DFT results

Task: estimate the vdW-DF2 result for Po3TeSe8 (space group P2/m).
Answer: volume 33 Å^3/atom

Task: estimate the DFT-LDA result for 3R-MoSe2 (space group R3m).
Answer: volume 19 Å^3/atom

Task: estimate the r2SCAN meta-GGA result for Zn4MgSeTe4 (space group R3m) (under an applied pressure of 1 GPa).
Answer: volume 28 Å^3/atom

Q: What does PET-OMat-S (machine-learned potential) give for SrGdZn2Ga2 (space group P-3m1)?
A: The volume is 23 Å^3/atom.

Q: What does DFT (PBEsol) give for ScZrRhCu (space group F-43m) (+2.25% biaxial strain in the (001) plane)?
A: The volume is 17 Å^3/atom.

Task: estimate the optPBE-vdW result for RuAl (space group P42/mmc).
Answer: volume 14 Å^3/atom
Experiment gives RuAl (Pm-3m) a volume of 13.39 Å³/atom (diffraction).

Q: What does HSE06 hybrid DFT give for LiZn2GaS4 (space group I-42m) (at 15 GPa)?
A: The volume is 17 Å^3/atom.

Q: What does r2SCAN meta-GGA give for In4N2PAs (space group P3m1)?
A: The volume is 21 Å^3/atom.

Q: What does DFT (PBEsol) give for Ca2BN2I (space group R-3m)?
A: The volume is 20 Å^3/atom.

Task: estimate the rigid-ion Morse (force field) result for Zn2SrO3 (space group Immm) ((001) in-plane biaxial strain of -3%).
Answer: volume 12 Å^3/atom

Task: estimate the DFT (PBEsol) result for GeSi5 (space group Imm2) (under an applied pressure of 6 GPa).
Answer: volume 19 Å^3/atom

Task: estimate the DFT (PBEsol) result for In2Rh (space group Cmc2_1) (uniaxial [001] strain of -3%).
Answer: volume 22 Å^3/atom

Q: What does HSE06 hybrid DFT give for Sc2SeTe (space group P6_3/mmc)?
A: The volume is 23 Å^3/atom.

Q: What does PET-OMAD-S (machine-learned potential) give for Cu2CaSiS4 (space group I-42m)?
A: The volume is 19 Å^3/atom.

Task: estimate the r2SCAN+rVV10 result for InCuNi2 (space group P4/mmm).
Answer: volume 13 Å^3/atom

Q: What does DFT (PBEsol) give for BaSbO3 (space group R-3)?
A: The volume is 15 Å^3/atom.

Q: What does r2SCAN meta-GGA give for CaCu5 (space group F-43m)?
A: The volume is 14 Å^3/atom.

Task: estimate the HISS result for AuNiTe (space group P4/nmm).
Answer: volume 18 Å^3/atom

Task: estimate the r2SCAN meta-GGA result for Zn4S2SeTe (space group Cm).
Answer: volume 22 Å^3/atom

Task: estimate the DFT (PBEsol) result for Cs5AgCl4 (space group I4/mmm).
Answer: volume 43 Å^3/atom

Q: What does MACE-MPA-0 (machine-learned potential) give for Zr8Pt2AgAu (space group I4/mmm) (-1.6% biaxial strain in the (100) plane)?
A: The volume is 20 Å^3/atom.

Task: estimate the DFT (PBEsol) result for chalcopyrite SnZnN2 (space group I-42d) ((001) in-plane biaxial strain of -1%).
Answer: volume 13 Å^3/atom

Task: estimate the r2SCAN meta-GGA result for Cu2Ca2PAs (space group P-6m2) (uniaxial [1-100] strain of +1.6%).
Answer: volume 19 Å^3/atom

Task: estimate the DFT-LDA result for In2Y2Se3S3 (space group P1).
Answer: volume 25 Å^3/atom